Calculated properties

| compound | space group | case | experiment | functional | result |
|---|---|---|---|---|---|
| GeSiCSn | P3m1 | - | - | rev-vdW-DF2 | N(E) within ~0.2 eV of E_F 0.184 states/eV per atom |
| Sr3SnTi2O9 | P4/mmm | - | - | PBE0 | computed bandgap 4.1 eV |
| Nb2O5 | Cmmm | +1.6% uniaxial strain along [100], other dimensions held | - | PBE | strain energy per atom 3.644 meV per atom; uniaxial stress (tension positive) 5.061 GPa |
| α-Sn | Fd-3m | - | volume = 34.19 Å³/atom (diffraction) | LDA | volume per atom 34 Å3/atom |
| ordered Mg0.4Zn0.6O | R3m, no. 160 | - | - | LAK | electron effective mass 0.27 m_0 |
| Sn2CuAg3 | Immm, no. 71 | - | - | PBEsol | formation energy per atom 0.0 eV/atom |
| ordered Ga0.5Al1.5O3 | Cm, no. 8 | +2.4% shear deformation between [100] and [010] | - | PBEsol | average distance from each atom to its closest neighbor 1.817 Å; shortest Al–X distance (X in the first shell) 1.776 Å; longest Al–X distance (X = first-shell neighbor) 2.028 Å |
| AlIn2P3 | P3m1, no. 156 | - | - | PBEsol | Voigt–Reuss–Hill shear modulus 35.78 GPa; Young's modulus (Voigt–Reuss–Hill average) 92.19 GPa; elastic modulus C11 127.0 GPa; elastic modulus C12 48.63 GPa; elastic modulus C13 40.86 GPa |
| AlLaGe | P-6m2, no. 187 | lattice parameters set to LaGaGe values | - | PBEsol | average v_F 3.716 10⁵ m/s |
| rock-salt BiY | Fm-3m, no. 225 | - | - | RPBE | volume per atom 33 Å3/atom |
| theta-Al2O3 | - | - | volume = 9.37 Å³/atom (diffraction) | PET-MAD-S 1.6 (machine-learned potential) | volume per atom 9 Å3/atom |
| NbNaO3 | P4/mbm, no. 127 | at 8 GPa | NbNaO3 (Pbcm) at ambient pressure: volume = 11.88 Å³/atom (diffraction) | LDA | volume per atom 11 Å3/atom |